DFT results

Formula & Symmetry & Case & Functional & Remark & Ionization energy (IE) calculated with a semilocal XC functional [eV] & Electron affinity Eea calculated with a semilocal XC functional [eV] & lab value \\
\hline
wurtzite MgS & P63mc & (10-10) surface & r²SCAN+rVV10 & - & 6.80 & 2.66 & - \\
(11-20) wurtzite zinc monoxide surface & P63mc & - & r²SCAN+rVV10 & - & 6.21 & 5.02 & electron affinity 4.38 eV ((11-20) face); ZnO (P63mc): ionisation energy 7.7 eV (hole-blocking layer, quoted as HOMO level) \\
(11-20) ordered Cd0.2Zn0.8S surface & R3m & - & r²SCAN+rVV10 & - & 6.08 & 4.00 & - \\
Cs2NaAlP2 & Ibam & (101) surface & r²SCAN+rVV10 & - & 3.11 & 1.35 & - \\
(1 1 0) LiCrGeO4 surface & P4322 & - & r²SCAN+U+rVV10 & - & 6.07 & 2.29 & - \\
Zn4TeSe3 & I-42m & (110) surface, against: ZnSe & r²SCAN+rVV10 & - & 5.78 & 4.04 & - \\
ZrMo2O8 (zirconium(IV) molybdate) & C2/c & (1 1 0) slab & r²SCAN+rVV10 & - & 9.86 & 6.53 & - \\
CaAlSiN3 & P21 & (101) surface & r2SCAN meta-GGA & - & 5.05 & 1.21 & - \\
BaTe3 & P-421m & (101) surface & r2SCAN meta-GGA & - & 4.92 & 3.79 & - \\
(0 0 1) Ba3Zr2O7 surface & I4/mmm & atoms: as cut & r²SCAN+rVV10 & - & 4.38 & 0.65 & - \\
(1 1 0) zinc blende gallium monophosphide surface & - & atoms: as cut & r²SCAN+rVV10 & - & 5.24 & 3.46 & ionisation energy 5.95 eV ((110) face), electron affinity 3.74 eV ((110) face, photoemission ionisation energy less the band gap) \\
(0001) KHoO2 surface & R-3m & - & r²SCAN+rVV10 & 4f levels left out & 1.55 & -2.94 & - \\
(0001) NiAsO3 surface & P-31m & - & r²SCAN+U+rVV10 & - & 5.93 & 3.46 & - \\
(0001) K2NbF6 surface & P-3m1 & - & r²SCAN+rVV10 & - & 3.25 & 2.33 & - \\
(0 1 0) In2AlP3 surface & Imm2 & against: InP & r2SCAN meta-GGA & - & 5.49 & 3.68 & - \\
Cs2(OH)Cl & P21/m & (11-2) surface & r²SCAN+rVV10 & about 0.4 eV more on a face of like energy; the crystal distorts in a learned potential & 4.53 & -0.15 & - \\
KAg2AsSe4 & I-42m & (101) surface, atoms: as cut & r²SCAN+rVV10 & - & 3.21 & 3.02 & - \\
(0 0 1) KTaOCl4 surface & C2 & - & r²SCAN+rVV10 & - & 5.79 & 2.42 & - \\
CaWO4 (calcium wolframate) & P2/c & (0 1 0) slab, against: InP & r²SCAN+U & - & 7.40 & 3.38 & - \\
(1 0 0) CdGaSbTe surface & Pmn21 & against: TiO2 & r²SCAN+rVV10 & - & 4.97 & 4.09 & - \\
(10-11) GdBN2 surface & R-3c & against: InP & r²SCAN+rVV10 & - & 5.35 & 2.77 & - \\
Bi(N3)3 & P-1 & (010) surface, against: Si & r²SCAN+rVV10 & - & 7.23 & 4.79 & - \\
(2 2 -1) Cu2ZnSiSe2S2 surface & C2 & - & r²SCAN+rVV10 & from the mean of two faces 0.9 eV apart & 6.07 & 4.45 & - \\
(0001) In2HfF6 surface & P-3m1 & against: water & r2SCAN meta-GGA & - & 4.33 & 3.04 & - \\
Cu2BeSnTe4 & I-4 & (102) surface & r2SCAN meta-GGA & - & 5.11 & 4.86 & - \\
(0 0 1) BiScS3 surface & Pnma & against: Si & r²SCAN+rVV10 & - & 6.12 & 4.40 & - \\
(10-110) ordered Sr0.2Ca0.8O surface & R-3m & - & r²SCAN+rVV10 & - & 4.25 & 0.31 & - \\
IrF3 & R-3c & (01-12) surface, atoms: as cut & r²SCAN+rVV10 & - & 8.00 & 6.27 & - \\
(0 1 1) AsSe2S surface & P1 & - & r2SCAN meta-GGA & - & 5.71 & 4.32 & - \\
(01-114) Ba3Sr4O7 surface & R-3m & - & r²SCAN+rVV10 & - & 3.81 & 0.80 & - \\
(0 1 0) BiCdS2Cl surface & Pnma & - & r2SCAN meta-GGA & - & 6.07 & 3.73 & - \\
defect chalcopyrite HgGa2Se4 & I-4 & (102) surface, atoms: as cut, against: GaAs & r²SCAN+rVV10 & - & 5.78 & 4.49 & - \\